As measured, O4SbTa (Pna21) has a band gap of 3.7 eV (powder, diffuse reflectance). At the r2SCAN+rVV10 level, O4SbTa (space group #52) shows a theoretical band gap of 3.39 eV. At the B3LYP level, ordered Mg0.25Zn0.75O (space group #8) shows an electronic permittivity of 3.49, a lowest optical vibration at Γ of 110 cm⁻¹ and a highest vibration at Γ, with the longitudinal shift of 624 cm⁻¹. At the r²SCAN level, Ta3GaC2 (space group P63/mmc) shows a volume of 13.1 Å³ per atom. At the HSE06 level, orthorhombic ZnGeN2 (space group Pna21) shows a complexity factor of the electrons in HSE06 of 1, an electron mass in HSE06, in the lightest direction of 0.21 mₑ, an electron mass in HSE06, in the heaviest direction of 0.24 mₑ, a least vertical distance from the electrons' band to the next, near its edge, in HSE06 of 2.48 eV, an assured complexity factor of the electrons in HSE06 of 1 and an assured density-of-states mass of the electrons in HSE06 of 0.22 mₑ. According to r2SCAN+U, HfO6V2 (space group #136) has a density of 6.49 g/cm³ and an energy above competing phases of 51 meV/atom. According to r2SCAN+rVV10, LiSiS2 (space group P2/c) has a density of 1.94 g/cm³, an energy above competing phases of 61 meV/atom and a cohesive energy of 4.13 eV/atom. According to phonons at Γ and the response to a field (r2SCAN+rVV10), As2Se2Te (space group #12) has a static permittivity, as AMSET was given it of 74.0 and a polar phonon's effective energy of 18 meV. At the r2SCAN+rVV10 level, NaZnSb2 (space group Pmmn) shows a bulk modulus of 32 GPa. As measured, FeBO3 (R-3c) has a density of 4.28 g/cm³ (trigonal, 298 K, X-ray density). At the r²SCAN level, calcite-type iron(III) borate shows a density of 4.26 g/cm³, an energy above competing phases of 1 meV/atom and a cohesive energy of 5.99 eV/atom. At the r²SCAN level, the (102) face of In2P4SnZn (space group #121) shows a surface energy of 0.78 J/m². At the linear response in r2SCAN level, Ga4NiTb (space group #63) shows an electron-phonon coupling λ of 0.46. According to r2SCAN+rVV10, K2CuAs (space group Cmcm) has a shear modulus of 12 GPa and a Young's modulus of 31 GPa.